First-principles data

trigonal MnFeO₂(OH) in P-3m1, #164 / r2SCAN+U+rVV10 / mean atomic volume: 10 Å³ per atom
BaIn2Te2Se2 in Cccm / r2SCAN+rVV10 / mean atomic volume: 35 Å³ per atom
orthorhombic Nd₂PdPb in Amm2, #38 / DFT-r2SCAN / mean atomic volume: 28 Å³ per atom
tetragonal Sr₇LaTi₆V₂N₁₆ in P4mm, #99 / DFT-r2SCAN / mean atomic volume: 14 Å³ per atom
cubic CoO in Pm-3n, #223 / r2SCAN+U / mean atomic volume: 15 Å³ per atom; vs experiment: CoO (Fm-3m): volume = 9.68 Å³/atom (diffraction)
monoclinic Y₃MnO₆ in C2/c, #15 / r2SCAN+U / mean atomic volume: 13 Å³ per atom
orthorhombic Li₃NbO₃ in Pmn2₁, #31 / DFT-r2SCAN / mean atomic volume: 10 Å³ per atom
Be2IrO4 in I-42d / DFT-r2SCAN / mean atomic volume: 11 Å³ per atom